{"formula": "MgCu2-type Al₂Ca", "xc": "LDA+SOC", "density of states within about 0.4 eV of the Fermi level [states/eV per atom]": 0.503}
{"formula": "CuPt-ordered In2PAs", "sg": "R3m", "case": "(11-20) surface, 4.2 Å film", "xc": "PBE0@PBE", "electron affinity [eV]": 2.99}
{"formula": "GeTe₄Zr", "sg": "#36", "case": "(110) surface, thickness t = 11.5 Å", "xc": "LDA", "calculated band gap [eV]": 0.43, "experiment": "GeTe4Zr (Cmc21): optical gap 0.5 eV (roughly, an indirect gap, at room temperature, from a Tauc plot, on bulk flakes)"}
{"formula": "PtS₂ (platinum(IV) sulfide)", "sg": "#164", "case": "free-standing 2D crystal, 2 ML", "xc": "optB88-vdW", "hole mass (harmonic mean over directions) [m_e]": 0.500}
{"formula": "Sn2GeSiO8", "sg": "Cmm2", "case": "Al substituting for Sn (site 2 of 2), 1 in 4", "xc": "LDA", "substitution energy [eV]": -2.52}
{"formula": "SnSi2Ge3", "sg": "Cmc21", "xc": "r2SCAN", "bulk modulus [GPa]": 74}
{"formula": "distorted antiperovskite AsCa₃N", "case": "(001) surface, thickness t = 6.6 Å", "xc": "PBEsol", "ionization potential [eV]": 2.19}
{"formula": "GeSeSnTe", "sg": "#160", "case": "(112̄0) surface, thickness t = 10.6 Å", "xc": "PBE", "calculated smallest direct gap [eV]": 0.700}
{"formula": "TiB", "sg": "Pnma", "case": "(001) surface, 6.8 Å film", "xc": "SevenNet-l3i5 (machine-learned potential)", "surface energy [J/m²]": 2.96}
{"formula": "HfSe₄V", "sg": "#12", "case": "free-standing 2D crystal, 2 ML", "xc": "PBE+D3(BJ)", "cleavage energy [J/m²]": 0.51}
{"formula": "Ge₂NiPtTi₂", "sg": "#160", "xc": "PBEsol", "volume [Å³ per atom]": 15.9}
{"formula": "Ge2SSe", "case": "sheet", "xc": "HSE06", "remark": "doubtful: the k-points may have missed a band edge, or a crossing of bands", "calculated band gap [eV]": 1.57}
{"formula": "CsKNa₂", "sg": "#123", "xc": "PBE+D3(BJ)", "density of states within about 0.4 eV of the Fermi level [states/eV per atom]": 0.659, "energy of mixing from CsK3 and CsNa3 in the P4/mmm structure [meV/atom]": -3.868}
{"formula": "BiSbTe3", "case": "sheet", "xc": "PBE", "electron affinity [eV]": 4.43}
{"formula": "SnO2", "sg": "P3121", "case": "(0001) surface, 10.4 Å film", "xc": "HSE06@PBE", "calculated smallest direct gap [eV]": 3.335, "experiment": "bulk SnO2 (rutile, P42/mnm): band gap 3.62 eV (298 K)"}
{"formula": "PtNiGe2", "sg": "Pmc21", "case": "(010) surface, 17.9 Å film", "xc": "PBE", "density of states within about 0.2 eV of the Fermi level [states/eV per atom]": 0.445}